{"compound": "Sb4Se3", "space_group": "R-3m, no. 166", "system": "+1% [1-100] uniaxial strain", "method": "rev-vdW-DF2", "mean atomic volume [Å³/atom]": 29.3}
{"compound": "Al2HfN2", "space_group": "R-3m, no. 166", "method": "r2SCAN+D3(BJ)", "mean atomic volume [Å³/atom]": 11.2}
{"compound": "ordered GeS0.5SeTe0.5", "space_group": "P3m1, no. 156", "method": "r2SCAN+rVV10", "mean atomic volume [Å³/atom]": 23.3}
{"compound": "Bi3BrO4", "space_group": "P4/mmm, no. 123", "method": "SevenNet-0 (machine-learned potential)", "mean atomic volume [Å³/atom]": 18.8, "experiment": "Bi3BrO4 (Pnna): volume = 19.23 Å³/atom (diffraction)"}
{"compound": "Ge2Ta3Zr", "space_group": "I4mm, no. 107", "method": "r²SCAN", "mean atomic volume [Å³/atom]": 17.8}
{"compound": "C4Nb3Zr", "space_group": "Cmmm, no. 65", "method": "LAK", "mean atomic volume [Å³/atom]": 12.1}
{"compound": "AgIn5", "space_group": "P-62m, no. 189", "method": "r2SCAN+SOC", "mean atomic volume [Å³/atom]": 24.5}
{"compound": "α-Ta", "method": "PET-OMat-S (machine-learned potential)", "mean atomic volume [Å³/atom]": 18.3, "experiment": "volume = 18.06 Å³/atom (diffraction)"}
{"compound": "zinc-blende Sn0.5Si0.5", "method": "GGA-PBEsol", "mean atomic volume [Å³/atom]": 27.0}
{"compound": "ordered InP0.75Sb0.25", "space_group": "Amm2, no. 38", "system": "ε_biax = +0.75% in the (100) plane", "method": "r2SCAN+D4", "mean atomic volume [Å³/atom]": 28.0}
{"compound": "P2Sr3", "space_group": "C2/m, no. 12", "method": "optPBE-vdW", "mean atomic volume [Å³/atom]": 32.8}
{"compound": "ordered Mg0.25Hg0.75S0.5Se0.5", "space_group": "R3m, no. 160", "method": "HSEsol", "mean atomic volume [Å³/atom]": 20.8}
{"compound": "ordered LiAlSe1.5Te0.5", "space_group": "C2, no. 5", "method": "LDA", "mean atomic volume [Å³/atom]": 23.7}
{"compound": "TiCo2Al2", "space_group": "I4/mmm", "system": "at 6 GPa", "method": "EAM (force field)", "mean atomic volume [Å³/atom]": 13.8}
{"compound": "C2HfTa", "space_group": "P4/mmm, no. 123", "method": "PET-OMAD-S (machine-learned potential)", "mean atomic volume [Å³/atom]": 11.5}
{"compound": "Pd3Zn", "space_group": "Pm-3m, no. 221", "system": "ε_biax = -1.5% in the (001) plane", "method": "r²SCAN", "mean atomic volume [Å³/atom]": 14.4}
{"compound": "ClCs2LiO", "space_group": "P4/mmm, no. 123", "method": "r²SCAN", "mean atomic volume [Å³/atom]": 27.6}
{"compound": "AlGa3In2P6", "space_group": "P1, no. 1", "method": "SCAN+rVV10", "mean atomic volume [Å³/atom]": 21.7}
{"compound": "C4NbV4", "space_group": "I4/m, no. 87", "method": "PET-OMAD-S (machine-learned potential)", "mean atomic volume [Å³/atom]": 10.1}
{"compound": "Ag2MgSe4Sn", "space_group": "I-4, no. 82", "method": "r²SCAN", "mean atomic volume [Å³/atom]": 27.4}
{"compound": "As5Ca5P3", "space_group": "Cm, no. 8", "method": "PET-OMAD-S+D3(BJ) (machine-learned potential)", "mean atomic volume [Å³/atom]": 22.3}
{"compound": "ordered Cd0.5Zn0.5GeAs2", "space_group": "I-4, no. 82", "method": "optPBE-vdW", "mean atomic volume [Å³/atom]": 25.3}
{"compound": "Ba2Li", "space_group": "I4/mcm", "method": "r²SCAN", "mean atomic volume [Å³/atom]": 52.8}
{"compound": "TiRu2MoN4", "space_group": "P3m1", "method": "r²SCAN", "mean atomic volume [Å³/atom]": 10.1}